compound & space group & system & functional & volume [A^3/atom] & observed \\
\hline
Al$_{4}$P$_{2}$AsSb & R3m & at 8 GPa & r2SCAN+D3(BJ) & 21.0 & - \\
ZnAg$_{2}$Cu$_{2}$ & I4/mmm & - & optB86b-vdW & 14.3 & - \\
InCu$_{2}$ & Cmcm & +0.5% biaxial strain in the (001) plane & PBEsol+D3(BJ) & 14.1 & - \\
SnGaKS$_{4}$ & I-4 & -1.5% biaxial strain in the (001) plane & TM & 26.5 & - \\
MgAg2SnSe4 & I-42m & -0.5% biaxial strain in the (100) plane & r2SCAN & 27.4 & - \\
In$_{3}$BN$_{2}$P$_{2}$ & P-4m2 & -1.5% biaxial strain in the (001) plane & PET-OMAD-S (machine-learned potential) & 16.3 & - \\
stannite CZTSe & - & - & PBEsol+U & 22.6 & volume 22.93 Å³/atom (diffraction) \\
HgZnMgCl$_{6}$ & Cm & - & r2SCAN+D3(BJ) & 23.1 & - \\
SnMgRb$_{2}$Se$_{4}$ & I-4 & - & PBEsol & 32.6 & - \\
LaAgOSe & P4/nmm & - & PBEsol & 19.2 & - \\
Ge$_{5}$Si & P3m1 & - & r2SCAN & 22.3 & - \\
BiTeS & C2/m & +1.2% uniaxial strain along [010] & PET-OMAD-S (machine-learned potential) & 30.1 & - \\
ScMgNO & P4/mmm & +2.4% uniaxial strain along [001] & LDA & 10.3 & - \\
CrCu$_{2}$S$_{4}$ & I-42m & at 2 GPa & LDA & 16.9 & - \\
Ni$_{2}$Y$_{2}$GeSi & P-6m2 & - & PBEsol & 17.5 & - \\
LaFBrI & R3m & - & SevenNet-l3i5+D3(BJ) (machine-learned potential) & 28.7 & - \\